Computed values

## fluorite-type CoSi2 [Fm-3m, No. 225], -1% uniaxial strain parallel to [111]
LAK results
volume: 12.7 Å³/atom
expt.: unstrained CoSi2 (Fm-3m): volume 12.87 Å³/atom (diffraction)

## InAlGe2 [P4/mmm]
DFT-LDA results
volume: 19.6 Å³/atom